First-principles data

When sulvanite-type Cu$_3$TaS$_4$ in P$\bar{4}$3m, #215 is calculated with hybrid DFT (HSE06), the lattice thermal conductivity along a at 300 K by the Boltzmann equation in HSE06 is 4.75 W/(m K), the lattice thermal conductivity along b at 300 K by the Boltzmann equation in HSE06 is 4.75 W/(m K), the lattice thermal conductivity along c at 300 K by the Boltzmann equation in HSE06 is 4.75 W/(m K), the free path beyond which half of the heat is carried at 300 K by the Boltzmann equation in HSE06 is 129.4 nm, the mean lattice thermal conductivity with one isotope of each element at 300 K by the Boltzmann equation in HSE06 is 4.78 W/(m K) and the share of the heat-carrying phonons' scattering that is by four-phonon collisions at 300 K by the Boltzmann equation in HSE06 is 14.2 %.
When zircon GdVO$_4$ is calculated with hybrid DFT (HSE06) (remark: without scattering by spins), the lattice thermal conductivity along a at 300 K by the Boltzmann equation in HSE06 is 7.07 W/(m K), the lattice thermal conductivity along b at 300 K by the Boltzmann equation in HSE06 is 7.07 W/(m K), the lattice thermal conductivity along c at 300 K by the Boltzmann equation in HSE06 is 8.94 W/(m K), the mean lattice thermal conductivity with one isotope of each element at 300 K by the Boltzmann equation in HSE06 is 7.73 W/(m K) and the lattice thermal conductivity in its best direction at 300 K by the Boltzmann equation in HSE06 is 8.94 W/(m K). Measurements on it find a thermal conductivity of 8.5 W/(m K) (in the basal plane, 295 K, quasi-one-dimensional flash method) and a thermal conductivity of 10.5 W/(m K) (along c, 295 K, quasi-one-dimensional flash method).
We ran hybrid DFT (HSE06) on kotoite-type Mg$_3$(BO$_3$)$_2$ and found that its lattice thermal conductivity along a at 300 K by the Boltzmann equation in HSE06 is 11.98 W/(m K), its lattice thermal conductivity along b at 300 K by the Boltzmann equation in HSE06 is 10.63 W/(m K), its lattice thermal conductivity along c at 300 K by the Boltzmann equation in HSE06 is 8.94 W/(m K), its free path beyond which half of the heat is carried at 300 K by the Boltzmann equation in HSE06 is 22.4 nm, its mean lattice thermal conductivity with one isotope of each element at 300 K by the Boltzmann equation in HSE06 is 10.79 W/(m K) and its share of the heat-carrying phonons' scattering that is by four-phonon collisions at 300 K by the Boltzmann equation in HSE06 is 5.5 %.
When MgHg4Te5 in I-4m2 is calculated with hybrid DFT (HSE06) (remark: k-mesh untested), the lattice thermal conductivity along a at 300 K by the Boltzmann equation in HSE06 is 1.15 W/(m K), the lattice thermal conductivity along b at 300 K by the Boltzmann equation in HSE06 is 1.15 W/(m K), the lattice thermal conductivity along c at 300 K by the Boltzmann equation in HSE06 is 0.87 W/(m K), the mean lattice thermal conductivity with one isotope of each element at 300 K by the Boltzmann equation in HSE06 is 1.06 W/(m K) and the lattice thermal conductivity in its best direction at 300 K by the Boltzmann equation in HSE06 is 1.15 W/(m K).